Simulation summary

| crystal | symmetry | case | experiment | theory | remark | result |
|---|---|---|---|---|---|---|
| monoclinic GaAlO$_3$ | Cm | (001) biaxial strain, ε = -1% | - | PBE | - | a-axis lattice constant 12.10 Å; b 2.981 Å; c lattice constant 5.803 Å; theoretical density 4.725 g cm⁻³; avg. NN distance r$_{NN}$ 1.837 Å; shortest O–neighbor distance in the first coordination shell 1.786 Å |
| bcc tin | Im-3m | - | Sn (β, I41/amd): density 7298.4 kg/m³ (288 K) | PBE | - | theoretical density 7.133 g cm⁻³; avg. NN distance r$_{NN}$ 3.299 Å; a-axis lattice constant 3.809 Å; shortest Sn–X distance (X any atom) 3.299 Å |
| PbFCl-type SrFBr | - | - | refractive index 1.711 (powder, at 589 nm, along c, grain immersion in white light) | PBEsol | - | lowest optical-branch frequency at the BZ center (negative for an imaginary mode) 90.94 1/cm; mean clamped-ion dielectric constant 3.329; static refractive index n(0) averaged over directions 1.825; birefringence Δn (n$_e$ − n$_o$) -0.042 |
| orthorhombic bismuth thiophosphate | Cmcm | - | - | r2SCAN | doubtful | m$_e$* 0.61 m_e |